{"compound": "orthorhombic B1 Be1 Co1", "space_group": "Cmcm, orthorhombic", "method": "PBEsol", "volume [Å³/atom]": 8}
{"compound": "monoclinic Bi2 Ge2 O7", "space_group": "P2_1/c, monoclinic", "method": "r2SCAN", "volume [Å³/atom]": 15}
{"compound": "LaMg2NbN4", "space_group": "Pnma", "method": "r2SCAN", "volume [Å³/atom]": 15}
{"compound": "TiNb2Mo", "space_group": "F-43m", "method": "r2SCAN", "volume [Å³/atom]": 17}
{"compound": "cubic F3 N1", "space_group": "Fd-3, cubic", "method": "r2SCAN+rVV10", "volume [Å³/atom]": 16}
{"compound": "CsCl-type PdCu", "observed": "volume = 13.34 Å³/atom (diffraction)", "method": "r2SCAN", "volume [Å³/atom]": 13}
{"compound": "tetragonal Be3 Mn1 Ni4", "space_group": "P4/mmm, tetragonal", "method": "r2SCAN", "volume [Å³/atom]": 9}
{"compound": "ZnAlSiN3", "space_group": "Cm", "method": "r2SCAN", "volume [Å³/atom]": 10}
{"compound": "rhombohedral Pb4 Sr1 Te5", "space_group": "R-3m, rhombohedral", "method": "r2SCAN+rVV10", "volume [Å³/atom]": 35}
{"compound": "orthorhombic Fe2 Pd1", "space_group": "Immm, orthorhombic", "method": "r2SCAN", "volume [Å³/atom]": 13}
{"compound": "tetragonal Ba3 Hf2 K1 Nb2 O12", "space_group": "P4/mmm, tetragonal", "method": "r2SCAN+rVV10", "volume [Å³/atom]": 14}
{"compound": "LiSr4Mg7ON7", "space_group": "P3m1", "method": "r2SCAN", "volume [Å³/atom]": 14}
{"compound": "orthorhombic As3 Ga1 Sn1 Zn1", "space_group": "P222_1, orthorhombic", "method": "r2SCAN+rVV10", "volume [Å³/atom]": 24}
{"compound": "monoclinic Pt1 Ru1 Sb6", "space_group": "C2/m, monoclinic", "method": "r2SCAN+rVV10", "volume [Å³/atom]": 25}
{"compound": "ScIrTe3", "space_group": "Pca21", "method": "r2SCAN", "volume [Å³/atom]": 26}
{"compound": "Be4Si2C5", "space_group": "P-3m1", "method": "r2SCAN", "volume [Å³/atom]": 8}
{"compound": "tetragonal Li1 Pd1 Pt1 Sb1", "space_group": "P4/nmm, tetragonal", "method": "r2SCAN", "volume [Å³/atom]": 16}
{"compound": "orthorhombic K2 Na1 S3 Sb1 Se1", "space_group": "Cmc2_1, orthorhombic", "method": "r2SCAN+rVV10", "volume [Å³/atom]": 27}
{"compound": "hexagonal B8 Hf3 Mg1", "space_group": "P6/mmm, hexagonal", "method": "r2SCAN", "volume [Å³/atom]": 10}
{"compound": "Hf2Ge3", "space_group": "Pmmn", "method": "r2SCAN+rVV10", "volume [Å³/atom]": 18}
{"compound": "rhombohedral La2 O5 Y2", "space_group": "R-3m, rhombohedral", "method": "r2SCAN", "volume [Å³/atom]": 15}
{"compound": "MgAl4Te7", "space_group": "P1", "method": "HSEsol", "volume [Å³/atom]": 31}
{"compound": "rutile-type RhO2", "method": "r2SCAN", "volume [Å³/atom]": 10}
{"compound": "hexagonal Co1 N2 W1", "space_group": "P6_3/mmc, hexagonal", "method": "r2SCAN", "volume [Å³/atom]": 10}